DFT results

r²SCAN run on Pm3Nb2N6 (I4/mmm, No. 139) finished: volume = 14 Å³/atom
r²SCAN run on SrCa4O5 (R-3m) finished: volume = 14 Å³/atom
r²SCAN run on Cs2MgH4 (I4/mmm, No. 139) finished: volume = 20 Å³/atom [measured: Cs2MgH4 (Pnma): volume = 23.59 Å³/atom (diffraction)]
r²SCAN run on Li3Zn2SbO6 (C2/m) finished: volume = 10 Å³/atom
r²SCAN run on InSbS4 (P2/m) finished: volume = 24 Å³/atom
r²SCAN+D4 run on C6O3N6 (P63/m, No. 176) finished: volume = 14 Å³/atom
r²SCAN run on Ti3Mn2Hg (P4/mmm) finished: volume = 16 Å³/atom
HSEsol run on CuFeO3 (R-3) finished: volume = 9 Å³/atom
r²SCAN+rVV10 run on YCuI (P-3m1) finished: volume = 27 Å³/atom
HSE06+D3 run on InAlTeS2 (Cmc21, No. 36) finished: volume = 24 Å³/atom
r²SCAN run on Mg15Si (P-6m2, No. 187) finished: volume = 22 Å³/atom
r²SCAN run on CaMn2As2 (P-3m1) finished: volume = 22 Å³/atom
r²SCAN run on Ti2NbSi (P42/n, No. 86) finished: volume = 16 Å³/atom
r²SCAN+rVV10 run on PbTi3O7 (P21/m, No. 11) finished: volume = 12 Å³/atom
r²SCAN run on TiAuAl (P63/mmc, No. 194) finished: volume = 16 Å³/atom
r²SCAN run on MnIr4 (I4/m) finished: volume = 14 Å³/atom
r²SCAN+rVV10 run on NaAsTe2 (C2/c, No. 15) finished: volume = 30 Å³/atom
r²SCAN run on CsAlS2 (C2/c, No. 15) finished: volume = 31 Å³/atom
r²SCAN+rVV10 run on Bi2Ti4O11 (C2/m), no spin finished: volume = 12 Å³/atom [measured: Bi2Ti4O11 (C2/m): volume = 12.24 Å³/atom (diffraction)]
PBE0 run on AgAlSiO4 (P63, No. 173) finished: volume = 13 Å³/atom
r²SCAN run on KFe2Al3Si2O10(OH)2 (P1, No. 1) finished: volume = 11 Å³/atom
r²SCAN run on ScPd2B (P6222, No. 180) finished: volume = 15 Å³/atom
r²SCAN run on CrB-type LaGa (Cmcm, No. 63) finished: volume = 28 Å³/atom
r²SCAN+U run on Ba2Ti3O8 (C2/m, No. 12) finished: volume = 14 Å³/atom